Simulation summary

- TiNiSi [F-43m], on the lattice of VNiSi: PBEsol largest spin moment on one atom 0.000 μB
- β-tin elemental silicon [I4_1/amd], [110] axis strained by +2.4%, remaining dimensions unchanged: GFN1-xTB (tight binding) density of states within about 0.2 eV of the Fermi level 0.537 states/eV per atom, mean Fermi velocity 8.100 10⁵ m/s, energy relative to the unstrained cell 6.824 meV/atom, uniaxial stress, positive in tension 5.347 GPa
- ordered RbCaAs0.5Sb0.5 [P4mm], +0.5% equibiaxial strain in (001): GW (G0W0@PBE) theoretical smallest direct gap 2.303 eV
- ordered In0.4Al0.6N [R3m], in the unit cell of Ga2Al3N5: r2SCAN+rVV10 theoretical band gap 1.72 eV
- YScO3 (yttrium orthoscandate) [P6_3/mmc], under uniaxial strain of +1.6% in the [1-100] direction: PBE volume 13.8 Å³ per atom
- BaZrS3 [P63/mmc]: LDA (remark: without LO-TO splitting) highest zone-center phonon 380 cm⁻¹
- ZrTiN2 [P-3m1], on the lattice of ZrMoN2: PBEsol density of states within about 0.2 eV of the Fermi level 0.525 states/eV per atom, mean Fermi velocity 3.844 10⁵ m/s
- WTi3Si4 [Pmm2], under an applied pressure of 8 GPa: LAK volume 14.3 Å³ per atom
- CsNiI3 [P6_3/mmc]: LDA theoretical band gap 0.41 eV; vs experimental value: optical gap = 1.47 eV (powder, diffuse reflectance)
- ordered In0.5Al0.5V2O4 [C2/m]: PBE+U magnetic moment 0.00 μB per atom
- Ga3Al3NAs5 [Pm], [001] axis strained by +2.4%, remaining dimensions unchanged: GFN1-xTB (tight binding) energy relative to the unstrained cell 4.392 meV/atom, uniaxial stress, positive in tension 2.753 GPa
- HfNiSi2 [Pmm2]: PBEsol volume 14.5 Å³ per atom
- SiC [P3m1]: PBE theoretical smallest direct gap 2.865 eV; vs experimental value: SiC (3C, F-43m): smallest direct gap = 5.8 eV (X5v-X1c critical point transition, assigned with band calculation, reflectivity)
- SnO2 [P3121]: PBEsol energy relative to the P6222 structure -87.86 meV/atom
- GeH [P-3m1]: r2SCAN+rVV10 density 3.595 g/cm³, mean distance to the nearest neighbour 1.535 Å, lattice constant a 4.011 Å, mean distance from the Ge site to its first shell of neighbours 1.535 Å
- TaWS4, 2D sheet, uniaxially strained in-plane by +0.75%, normal to a shortest lattice vector: PBEsol lattice constant a 3.226 Å, lattice constant b 5.656 Å, mean distance to the nearest neighbour 2.418 Å, height between the outermost atoms 3.120 Å, shortest distance from W to its first shell of neighbours 2.413 Å, longest distance from W to its first shell of neighbours 2.415 Å